Computed values

Crystal; Symmetry; Case; Functional; Volume [Å³ per atom]; expt.
F4SbTl; C2; -; WC; 18.9; F4SbTl (P21/c): volume 18.04 Å³/atom (diffraction)
SSeSi; Cmmm; -; r2SCAN+D3(BJ); 24.8; -
Ga6InP7; Imm2; under biaxial strain of +2.4% in the (001) plane; r²SCAN; 21.5; -
AgAl3Ti2; Cmmm; -; PET-OMat-S (machine-learned potential); 16.3; -
ordered Cs1.5Li1.5Sb; R-3m; -; MACE-MPA-0 (machine-learned potential); 39.9; -
zinc-blende OZn; -; +1.5% uniaxial strain parallel to [001]; r²SCAN; 11.9; unstrained OZn (P63mc): volume 11.90 Å³/atom (293 K, diffraction)
CFe2Ga2Y; P4/mmm; -; GGA-PBEsol; 13.2; -
AuPt; P4/nmm; -; MS2; 15.8; -
CuRuTa4W4; Cmmm; -; GGA-PBEsol; 15.9; -
Co4FeNi; P3m1; -; GGA-PBEsol; 10.5; -
IrV; Pmma; -; PET-OMAD-S (machine-learned potential); 13.4; IrV (P4/mmm): volume 14.00 Å³/atom (diffraction)
MgSe2Te3Zn4; I-4m2; +1.2% uniaxial strain parallel to [001]; SevenNet-l3i5 (machine-learned potential); 28.0; -
AgBiSTe; R3m; -; HSE; 25.7; -
NiAs-type AlAs; -; -; PBEsol+D3(BJ); 17.4; AlAs (F-43m): volume 22.67 Å³/atom (diffraction)
AgAl3; P4/nmm; -; GGA-PBEsol; 16.2; -
Co5Fe; P-62m; -; mBEEF; 10.7; -